According to r2SCAN meta-GGA, TiVPd2Si4 in P4/mmm has a stiffness matrix element C44 of 12.73 GPa, a VRH Poisson's ratio of 0.461, a longitudinal sound speed in the polycrystalline material of 5.340 km s⁻¹, a polycrystalline shear wave velocity of 1.442 km s⁻¹ and an elastic Debye temperature θ_D of 205.1 K. At the DFT (PBEsol) level, L21 TaCo2Al (-0.75% (001) biaxial strain) shows a total magnetic moment per atom of 0.48 Bohr magnetons per atom. When unstrained TaCo2Al (Fm-3m) is measured, the saturation moment per atom is 0.375 μB. At the r2SCAN meta-GGA level, LiInSn2O6 in R3 shows a ΔH_f of -1.88 eV atom⁻¹. According to DFT (PBEsol), VCuAl in I4mm (lattice fixed to that of TaCuAl) (remark: doubtful) has an ω_p ∥ c of 2.010 eV.